Task: estimate the DFT (PBEsol) result for MgAu₅As (P4/mmm, #123).
Answer: density of states within about 0.4 eV of the Fermi level 0.362 states/eV per atom

In the lab, VCoSi (Pnma) shows a volume of 12.23 Å³/atom (293 K, diffraction).
Task: estimate the SevenNet-0 (machine-learned potential) result for VCoSi (Pnma).
Answer: volume 12.1 Å³ per atom

When HfGa3 (I4/mmm) is measured, the volume is 17.01 Å³/atom (diffraction).
Q: What does DFT (LDA) give for HfGa₃ (Fmmm, #69)?
A: The volume is 16.2 Å³ per atom.

Task: estimate the DFT (PBEsol) result for Rb₂NiSb₂ (Cmcm, #63).
Answer: shear modulus (Hill average) 9.63 GPa, Young's modulus (Hill average) 24.53 GPa, Poisson's ratio (Hill average) 0.274, longitudinal speed of sound in a polycrystal 2.545 km/s, transverse speed of sound in a polycrystal 1.420 km/s and elastic Debye temperature 146.9 K

Q: What does hybrid DFT (HSE06) give for Ru substituting for Ca in CaWO4 (I41/a) (1 in 8)?
A: The lattice constant a is 5.255 Å, the lattice constant c is 11.35 Å, the mean distance from the doped site to its 8 nearest neighbours is 2.433 Å and the change in volume per atom is -0.761 %.

Task: estimate the r2SCAN+rVV10 result for GaMoO₄F(100) (P4/nmm, #129) (13.6 Å thick film) (remark: doubtful: it includes the strain energy of another functional's geometry).
Answer: surface energy 0.63 J/m²

Q: What does DFT (r2SCAN) give for a neutral V_{O} center (site 2 of 7) in MgCdZn₅O₇ (R3m, #160) (42-atom supercell)?
A: The calculated widest gap near the Fermi level is 0.895 eV and the calculated gap between filled and empty levels is 0.895 eV.

Task: estimate the rev-vdW-DF2 result for Cu₂CrSe₄ (P4̄2m, #111).
Answer: volume 22.4 Å³ per atom

Task: estimate the hybrid DFT (HSE06) result for LaAu₃Ge(010) (Cm, #8) (6.5 Å thick film) (remark: doubtful: it includes the strain energy of another functional's geometry).
Answer: surface energy 0.99 J/m²

Q: What does r2SCAN+SOC give for a neutral V_{Ta} center in TiTa₂AlC₂ (P6₃/mmc, #194) (48-atom supercell)?
A: The density of states within about 0.4 eV of the Fermi level is 0.287 states/eV per atom.

Task: estimate the DFT (r2SCAN) result for Rb4Al2InGa3 (Cm) (remark: doubtful: the gap is so narrow that the bands may be inverted).
Answer: hole mass (harmonic mean over directions) 1.061 m_e

Task: estimate the OFR2 result for a neutral Ta_{Pt} center (site 4 of 5) in TaNbPt₁₄ (P4/mmm, #123) (32-atom supercell, referenced to the pure elements) (remark: doubtful: it includes the strain energy of another functional's geometry).
Answer: formation energy -0.49 eV

Q: What does DFT (r2SCAN) give for CaSc₄Pd₅(110) (P4/mmm, #123) (9.4 Å thick film)?
A: The work function is 3.41 eV.

Q: What does DFT (LDA) give for In₇As₄Sb₃ (R3, #146) (remark: doubtful: it includes the strain energy of another functional's geometry)?
A: The formation energy is -0.14 eV per atom.

Q: What does DFT (PBEsol) give for Cu₂ZnSnSe₄ (Fmm2, #42)?
A: The reflectance at 589 nm is 29.09 %, the refractive index at 589 nm is 3.106, the extinction coefficient at 589 nm is 0.814, the refractive index at 193 nm is 1.912 and the extinction coefficient at 193 nm is 2.128.

Q: What does BLYP give for La3Ga4 (Immm)?
A: The formation energy is -0.62 eV per atom.